DFT results

Within SG4, Sr2Rh3Zn (R-3m) is found to have a mean atomic volume of 19 Å^3/atom.
Within DFT-PBEsol, ZnZrIrNi (F-43m) is found to have a mean atomic volume of 15 Å^3/atom.
Within DFT (LDA), half-Heusler TiCoSb is found to have a mean atomic volume of 16 Å^3/atom.
Sr2Mg2SiGe (P4mm) was studied in MACE-MPA-0 (machine-learned potential), where its mean atomic volume equals 26 Å^3/atom.
Within DFT-HSE06, Cs4AgI3 (Cmmm) (at 4 GPa) is found to have a mean atomic volume of 45 Å^3/atom.
W2B (I4/mcm) (+3% uniaxial strain along [100]) was studied in DFT-PBEsol, where its mean atomic volume equals 12 Å^3/atom. Measurements on unstrained W2B (I4/mcm) find a volume of 12.26 Å³/atom (diffraction).
Ca2Rh3Ni (R-3m) was studied in DFT-HSE06, where its mean atomic volume equals 17 Å^3/atom.
Ta3Rh5 (Cmmm) (+1.6% biaxial strain in the (001) plane) was studied in DFT-r2SCAN, where its mean atomic volume equals 15 Å^3/atom.
ZrV2S4Se2 (P-3m1) (-2.25% biaxial strain in the (0001) plane) was studied in rVV10, where its mean atomic volume equals 20 Å^3/atom.
VIr2Zn (P4/mmm) (at 8 GPa) was studied in DFT-r2SCAN, where its mean atomic volume equals 13 Å^3/atom.
Within DFT-PBEsol, Pt2Cu3 (R-3m) is found to have a mean atomic volume of 13 Å^3/atom.
Within HSEsol+SOC, MgHgBeS3 (Imm2) (-4.5% biaxial strain in the (001) plane) is found to have a mean atomic volume of 19 Å^3/atom.
MgNb2Ir3 (P4/mmm) was studied in mBEEF, where its mean atomic volume equals 15 Å^3/atom.
Within DFT-PBEsol, V3Rh5 (Amm2) is found to have a mean atomic volume of 13 Å^3/atom.
Within DFT-PBEsol, AgCu2I4 (I-4) is found to have a mean atomic volume of 31 Å^3/atom.
Hf2CN (Pmmn) was studied in DFT-PBEsol, where its mean atomic volume equals 12 Å^3/atom.
Within AM05, Mg5S2Se2Te (R3m) is found to have a mean atomic volume of 26 Å^3/atom.
LiC (Immm) was studied in MACE-MPA-0 (machine-learned potential), where its mean atomic volume equals 12 Å^3/atom. Measurements on LiC (Immm) find a volume of 11.99 Å³/atom (diffraction).
Within DFT-r2SCAN, TiMnSn2O8 (Immm) is found to have a mean atomic volume of 11 Å^3/atom.
B3N2P (I-4m2) (at 10 GPa) was studied in GFN1-xTB (tight binding), where its mean atomic volume equals 8 Å^3/atom.
Within GFN1-xTB (tight binding), ordered PbSe0.5Te0.5 (Pmm2) (+0.8% uniaxial strain along [010]) is found to have a mean atomic volume of 29 Å^3/atom.
Within OFR2, ZrAgGa2 (P4/mmm) is found to have a mean atomic volume of 17 Å^3/atom.
Mg3Y2Mn (P4/mmm) was studied in DFT-r2SCAN (remark: doubtful: it relaxed to a cell whose proportions differ from the given one's by over 8%), where its mean atomic volume equals 25 Å^3/atom.
CaBi2O6 (P-31m) (-1% biaxial strain in the (0001) plane) was studied in DFT-HSE06, where its mean atomic volume equals 15 Å^3/atom.